Computed values

HSEsol run on HfTi3C2 [Pm] finished: volume per atom = 13.6 A^3/atom
PET-OMat-S (machine-learned potential) run on In₄PdNi [P4/mmm, tetragonal] finished: elastic modulus C44 = 26.70 GPa, νH = 0.340, longitudinal wave velocity of the polycrystalline aggregate = 3.656 km/s, vt (polycrystal) = 1.802 km/s, Debye temperature (elastic) = 217.1 K
SevenNet-0 (machine-learned potential) run on Mo₄NbTi [F-43m, cubic] (remark: without LO-TO splitting) finished: highest phonon wavenumber at q = 0 (without LO–TO splitting) = 263 cm-1
DD-r2SCANH run on ordered Sr₀.₂₅Ca₀.₇₅S [P4/mmm, tetragonal], ε = +1.5% along [110], all other strain components zero finished: computed bandgap energy = 4.22 eV
PET-OMat-S (machine-learned potential) run on NaCl-type GaTe, -2% strain applied along the [111] axis finished: strain energy = 1.827 meV per atom, uniaxial stress σ (positive in tension) = -1.081 GPa
r2SCAN meta-GGA run on SnBaLi₂Te₂Se₂ [Fmm2, orthorhombic] finished: ΔHf = -1.21 eV per atom
r2SCANh+SOC run on Cu2Sc2STe3 [C2], +1.5% biaxial strain in the (100) plane finished: computed bandgap energy = 0.41 eV
r2SCAN meta-GGA run on HfZr2O6 [Cm] finished: average Zr-site bond length (6 nearest neighbors) = 2.106 angstrom
r2SCAN meta-GGA run on Ga₅N₂P₃ [R3m, rhombohedral] finished: ΔHf = -0.32 eV per atom
HSE06 hybrid DFT run on Ba₂GeS₄ [P2₁/m, monoclinic] finished: ρ = 4.001 g/cc, average nearest-neighbour interatomic distance = 2.478 angstrom, lattice constant a = 6.844 angstrom, lattice constant b = 6.839 angstrom, cell parameter along the c axis = 8.893 angstrom, β (conventional cell) = 108.5 °; vs lab value: Ba2GeS4 (orthorhombic, Pnma): density = 4.15 g/cm³
r2SCAN+D3(BJ)-ATM run on MgCa₂N₆C₆O₆ [R-3, rhombohedral] finished: ΔHf = -1.33 eV per atom
rev-vdW-DF2 run on GaRe₅ [Cmmm, orthorhombic] finished: volume per atom = 14.8 A^3/atom
DFT-LDA run on Mo₂WTaS₈ [P3m1, trigonal] finished: density of states within about 0.4 eV of the Fermi energy = 0.183 states/eV per atom
GFN1-xTB (tight binding) run on r-BN, -1.5% strain applied along the [11-20] axis finished: volume per atom = 9.2 A^3/atom; vs lab value: unstrained BN (F-43m): volume = 5.91 Å³/atom (diffraction)
MACE-MPA-0+D3(BJ) (machine-learned potential) run on CsPbBr3 [R-3c], +3% biaxial strain in the (0001) plane finished: strain energy = 7.534 meV per atom, average in-plane stress (tensile positive) = 0.991 GPa
GGA-PBEsol run on Mg₂GeZnO₄ [Pmm2, orthorhombic] finished: volume per atom = 10.9 A^3/atom
HSE06 hybrid DFT run on NbRh3Ga2 [P4/mmm] finished: volume per atom = 14.1 A^3/atom
optB86b-vdW run on NiBa [P6₃/mmc, hexagonal], at the lattice parameters of BaPt finished: highest spin moment of any atom = 0.000 Bohr magnetons
DFT-LDA run on SnAuSr [P6₃/mmc, hexagonal] (remark: doubtful: it relaxed to a cell whose proportions differ from the given one's by over 8%) finished: ΔHf = -0.76 eV per atom
GGA-PBEsol run on LiNbO3-type MgSiO₃ finished: CBM effective mass = 0.43 m₀
r2SCAN+rVV10 run on Pt3Cu [I4/mmm] finished: volume per atom = 14.3 A^3/atom
r2SCAN+rVV10 run on Al₅ScY₄ [P4/mmm, tetragonal] finished: ΔHf = -0.47 eV per atom
DFT-LDA run on Ca₄N₂HI [R-3m, rhombohedral] finished: volume per atom = 18.2 A^3/atom
r2SCAN+rVV10 run on Pb₂SrO₂I₂ [C2/m, monoclinic], (001)-plane biaxial strain: +3%, cell clamped out of plane finished: lowest optical phonon frequency at Γ (imaginary shown as negative) = 30.03 cm-1
HSE06 hybrid DFT run on PtNi [R-3m, rhombohedral] finished: density of states within about 0.2 eV of the Fermi energy = 0.290 states/eV per atom, spin polarization near EF = 1.49 %, highest spin moment of any atom = 1.177 Bohr magnetons; vs lab value: Ni0.5Pt0.5 (alloy, Fm-3m): ordered moment = 0.28 μB (for Ni, magnetic diffuse neutron scattering)
AM05 run on GaCoMn₂ [P4mm, tetragonal], at the lattice parameters of Mn₂CoAl (remark: doubtful) finished: magnetic moment = 0.55 μ_B/atom; vs lab value: unstrained GaCoMn2 (F-43m): saturation moment per atom = 0.5125 μB (polycrystal, 5 K, SQUID VSM magnetisation)
r2SCAN meta-GGA run on HfSiO4 [I41/amd] finished: elastic modulus C44 = 119.5 GPa, νH = 0.292, longitudinal wave velocity of the polycrystalline aggregate = 7.560 km/s, vt (polycrystal) = 4.099 km/s, Debye temperature (elastic) = 618.2 K
GGA-PBEsol run on AlNi₅ [Cmmm, orthorhombic], -3% strain applied along the [001] axis finished: lowest optical phonon frequency at Γ (imaginary shown as negative) = 176.8 cm-1
HSE06 hybrid DFT run on GaNi₄La [Cmmm, orthorhombic] (remark: without LO-TO splitting) finished: highest phonon wavenumber at q = 0 (without LO–TO splitting) = 279 cm-1
HSE06 hybrid DFT run on NaCsS [P-6m2, hexagonal] finished: computed min. direct gap = 2.860 eV, mh* (harmonic average over directions) = 0.883 m₀, GH = 9.99 GPa, Young's modulus (Voigt–Reuss–Hill average) = 25.61 GPa, elastic modulus C11 = 40.41 GPa, elastic modulus C12 = 19.34 GPa
GGA-PBEsol run on SnAl₂SrSi [I4mm, tetragonal] (remark: doubtful) finished: density of states within about 0.2 eV of the Fermi energy = 0.324 states/eV per atom
GGA-PBEsol run on PdPtFe₂ [P4/mmm, tetragonal], ε_biax = +0.8% in the (001) plane finished: volume per atom = 13.4 A^3/atom